* germanium(II) iodide (P6$_{3}$mc): r²SCAN+rVV10 volume per atom 35.5 Å³ per atom [experiment: GeI2 (P-6m2): volume = 32.94 Å³/atom (diffraction)]
* Sc3Cr2O3Cl9 (P-3): r²SCAN+rVV10 volume per atom 19.2 Å³ per atom
* ScPd$_{2}$ (Immm): r²SCAN volume per atom 16.6 Å³ per atom
* Cs$_{2}$AcCl$_{5}$ (Cmcm), NM calculation: GGA-PBE volume per atom 39.5 Å³ per atom
* NaCrMo$_{3}$N$_{5}$ (R3m): r²SCAN volume per atom 10.1 Å³ per atom
* Si$_{2}$B$_{11}$O$_{10}$S$_{7}$ (P$\bar{3}$): r²SCAN volume per atom 13.8 Å³ per atom
* LiGd$_{2}$MgAl$_{2}$ (C2/m): r²SCAN volume per atom 22.3 Å³ per atom
* Na4Li6Cr5F24 (Fddd): r²SCAN+U volume per atom 11.7 Å³ per atom